Calculated properties

1. hexagonal Ba4Ge3S9Cl2 in P63, no. 173: r²SCANh calculated band gap E_g 3.80 eV [measured: band gap 2.91 eV (hexagonal)]
2. rock-salt ScN in Fm-3m: SCAN ΔE_f -2.20 eV per atom [measured: formation enthalpy -284.5 kJ/mol (single crystal, 298 K)]
3. tetragonal zirconium silicate (ZrSiO4) in I41/amd, no. 141: GGA-PBE modulus of elasticity in shear (isotropic) 96.8 GPa, aggregate Young's modulus 251 GPa, isotropic Poisson ratio ν 0.295, elastic stiffness coefficient c11 370 GPa, elastic stiffness coefficient c12 58.4 GPa, elastic stiffness coefficient c13 143 GPa [measured: shear modulus 109 GPa (zircon, single crystal, 298 K, isotropic average, nonmetamict), Young's modulus 165 GPa (zircon, ceramic, 298 K), Poisson's ratio 0.25 (zircon, 298 K), C11 423 GPa (zircon), C12 75.3 GPa (zircon, 293 K, resonant ultrasound spectroscopy), C13 154.2 GPa (zircon, single crystal, 298 K)]
4. orthorhombic lutetium cobalt carbide (LuCoC2) in Amm2, no. 38: rVV10 atomic volume 11.7 Å3/atom